DFT results

Task: estimate the r2SCAN+rVV10 result for olivine-type NaGdGeO4 (remark: the magnetic order is undecided).
Answer: maximum local moment m_max 6.84 Bohr magnetons, spontaneous magnetization 0.00 T and energy by which FM order is favored over the best competing order 0.0 meV per magnetic atom
In the lab, NaGdGeO4 (Pnma) shows a saturation moment per atom of 1.01 μB (polycrystal, in a saturating field, 0.4 K, saturation magnetisation in fields up to 7 T).

Q: What does r2SCAN+rVV10 give for Sr4FeO5 in Immm, No. 71?
A: The calculated density is 5.14 g/cm3, the energy relative to the most stable decomposition products is 32 meV/atom and the cohesive energy per atom is 5.43 eV/atom.